{"compound": "rock salt CNb", "space_group": "Fm-3m, No. 225", "method": "DFT (PBE)", "remark": "doubtful", "DOS within ~0.4 eV of E_F [states/eV per atom]": 0.369}
{"compound": "bcc W", "method": "DFT-LDA", "DOS within ~0.4 eV of E_F [states/eV per atom]": 0.501}
{"compound": "Ru2ScTi", "space_group": "P4/mmm, No. 123", "method": "DFT (PBEsol)", "DOS within ~0.4 eV of E_F [states/eV per atom]": 0.504, "VRH shear modulus G [GPa]": 90.45, "polycrystalline Young's modulus (Hill) [GPa]": 235.0, "maximum zone-centre vibrational frequency of the computational cell [1/cm]": 318.3, "Poisson's ratio ν_H in the Hill approximation": 0.299, "longitudinal acoustic velocity (polycrystalline average) [km s⁻¹]": 6.203}
{"compound": "δ-HfN", "expt.": "HfN (Fm-3m): plasma energy 8.01 eV (film, 295 K, Drude-Lorentz fit to published optical spectra)", "method": "DFT (PBE)", "DOS within ~0.4 eV of E_F [states/eV per atom]": 0.305, "ħω_p (directional average) [eV]": 9.144, "⟨ρλ⟩ (orientational average) [10⁻¹⁶ Ω m²]": 6.614}
{"compound": "AlB2-type B2Y", "method": "DFT-LDA", "DOS within ~0.4 eV of E_F [states/eV per atom]": 0.352}
{"compound": "L12 ScAl3", "space_group": "Pm-3m", "method": "DFT (PBE)", "DOS within ~0.4 eV of E_F [states/eV per atom]": 0.339}
{"compound": "N2TiZr", "space_group": "P4/mmm, No. 123", "method": "DFT (PBE)", "DOS within ~0.4 eV of E_F [states/eV per atom]": 0.426, "alloy formation enthalpy from the Fm-3m parent compounds TiN and ZrN [meV atom⁻¹]": 65.18}
{"compound": "fcc Zr", "method": "DFT (PBE)", "DOS within ~0.4 eV of E_F [states/eV per atom]": 1.504}
{"compound": "pyrite-type Bi2Pt", "method": "DFT (PBEsol)", "remark": "doubtful", "DOS within ~0.4 eV of E_F [states/eV per atom]": 0.365}
{"compound": "pyrite-type P2Si", "space_group": "Pa-3, No. 205", "method": "DFT-LDA", "DOS within ~0.4 eV of E_F [states/eV per atom]": 0.136}
{"compound": "LaLu3S4", "space_group": "Pm-3m, No. 221", "method": "DFT (PBE)", "DOS within ~0.4 eV of E_F [states/eV per atom]": 0.434, "alloy formation enthalpy from the Fm-3m parent compounds LaS and LuS [meV atom⁻¹]": 88.52}
{"compound": "Al3NiRu2", "space_group": "P-3m1, No. 164", "method": "r2SCAN meta-GGA", "DOS within ~0.4 eV of E_F [states/eV per atom]": 0.235}
{"compound": "Mg7Zn", "space_group": "P-6m2, No. 187", "method": "DFT (PBE)", "DOS within ~0.4 eV of E_F [states/eV per atom]": 0.321}
{"compound": "A15 Nb3Ga", "space_group": "Pm-3n", "method": "WC", "DOS within ~0.4 eV of E_F [states/eV per atom]": 1.270}
{"compound": "AsSb3Sn4", "space_group": "Pm-3m, No. 221", "method": "SCAN", "remark": "doubtful", "DOS within ~0.4 eV of E_F [states/eV per atom]": 0.430}
{"compound": "Co2IrAl3", "space_group": "P-3m1", "method": "LAK", "remark": "doubtful", "DOS within ~0.4 eV of E_F [states/eV per atom]": 0.319}
{"compound": "AlB2-type NbB2", "space_group": "P6/mmm", "method": "DFT (PBE)", "DOS within ~0.4 eV of E_F [states/eV per atom]": 0.347}
{"compound": "rock salt CHf", "space_group": "Fm-3m, No. 225", "method": "DFT (PBEsol)", "DOS within ~0.4 eV of E_F [states/eV per atom]": 0.151, "ħω_p (directional average) [eV]": 3.542, "⟨ρλ⟩ (orientational average) [10⁻¹⁶ Ω m²]": 27.29}
{"compound": "Be", "space_group": "P6_3/mmc, No. 194", "method": "DFT (PBEsol)", "remark": "doubtful", "DOS within ~0.4 eV of E_F [states/eV per atom]": 0.064}
{"compound": "B6MgY2", "space_group": "R-3m, No. 166", "method": "DFT (PBEsol)", "DOS within ~0.4 eV of E_F [states/eV per atom]": 0.316, "VRH shear modulus G [GPa]": 136.1, "polycrystalline Young's modulus (Hill) [GPa]": 319.6, "maximum zone-centre vibrational frequency of the computational cell [1/cm]": 695.2, "alloy formation enthalpy from the P6/mmm parent compounds YB2 and MgB2 [meV atom⁻¹]": 32.23, "Poisson's ratio ν_H in the Hill approximation": 0.174}
{"compound": "Ta3Mo", "space_group": "Fm-3m", "method": "DFT-LDA", "DOS within ~0.4 eV of E_F [states/eV per atom]": 0.987, "enthalpy of mixing ΔH_mix with respect to pure Im-3m molybdenum and Im-3m tantalum [meV atom⁻¹]": -72.40}
{"compound": "TaV3", "space_group": "Fm-3m, No. 225", "method": "DFT (PBEsol)", "DOS within ~0.4 eV of E_F [states/eV per atom]": 1.550, "maximum zone-centre vibrational frequency of the computational cell [1/cm]": 249.6, "enthalpy of mixing ΔH_mix with respect to pure Im-3m vanadium and Im-3m tantalum [meV atom⁻¹]": 47.34}
{"compound": "LiZn3", "space_group": "P6_3/mmc, No. 194", "method": "DFT (PBEsol)", "remark": "doubtful", "DOS within ~0.4 eV of E_F [states/eV per atom]": 0.238}
{"compound": "AlB2", "space_group": "P6/mmm, No. 191", "method": "r2SCAN meta-GGA", "DOS within ~0.4 eV of E_F [states/eV per atom]": 0.117}
{"compound": "B2 AlIr", "method": "DFT-LDA", "remark": "doubtful", "DOS within ~0.4 eV of E_F [states/eV per atom]": 0.257}
{"compound": "C4HfZr3", "space_group": "Pm-3m, No. 221", "method": "DFT (PBEsol)", "DOS within ~0.4 eV of E_F [states/eV per atom]": 0.155, "VRH shear modulus G [GPa]": 175.9, "polycrystalline Young's modulus (Hill) [GPa]": 424.6, "maximum zone-centre vibrational frequency of the computational cell [1/cm]": 554.2, "alloy formation enthalpy from the Fm-3m parent compounds ZrC and HfC [meV atom⁻¹]": 3.411, "Poisson's ratio ν_H in the Hill approximation": 0.207}
{"compound": "YHf2B6", "space_group": "R-3m", "method": "DFT (PBEsol)", "DOS within ~0.4 eV of E_F [states/eV per atom]": 0.172, "VRH shear modulus G [GPa]": 226.0, "polycrystalline Young's modulus (Hill) [GPa]": 511.9, "maximum zone-centre vibrational frequency of the computational cell [1/cm]": 794.7, "alloy formation enthalpy from the P6/mmm parent compounds YB2 and HfB2 [meV atom⁻¹]": 20.38, "Poisson's ratio ν_H in the Hill approximation": 0.133}
{"compound": "NbW3", "space_group": "Fm-3m, No. 225", "method": "DFT (PBE)", "DOS within ~0.4 eV of E_F [states/eV per atom]": 0.417, "VRH shear modulus G [GPa]": 122.6, "polycrystalline Young's modulus (Hill) [GPa]": 319.5, "maximum zone-centre vibrational frequency of the computational cell [1/cm]": 239.8, "enthalpy of mixing ΔH_mix with respect to pure Im-3m niobium and Im-3m tungsten [meV atom⁻¹]": -67.33, "Poisson's ratio ν_H in the Hill approximation": 0.303}
{"compound": "Ba", "space_group": "Im-3m", "method": "RPBE", "DOS within ~0.4 eV of E_F [states/eV per atom]": 0.988, "ħω_p (directional average) [eV]": 2.974, "⟨ρλ⟩ (orientational average) [10⁻¹⁶ Ω m²]": 27.53}
{"compound": "B2 AgMg", "method": "r2SCAN meta-GGA", "DOS within ~0.4 eV of E_F [states/eV per atom]": 0.271}
{"compound": "AgAuMg2", "space_group": "P4/mmm, No. 123", "method": "TPSS", "DOS within ~0.4 eV of E_F [states/eV per atom]": 0.292}
{"compound": "CsCl-type CuSc", "method": "DFT (PBEsol)", "DOS within ~0.4 eV of E_F [states/eV per atom]": 0.818, "VRH shear modulus G [GPa]": 43.65, "polycrystalline Young's modulus (Hill) [GPa]": 114.2, "C11 [GPa]": 143.1, "C12 [GPa]": 77.57, "C44 [GPa]": 52.88}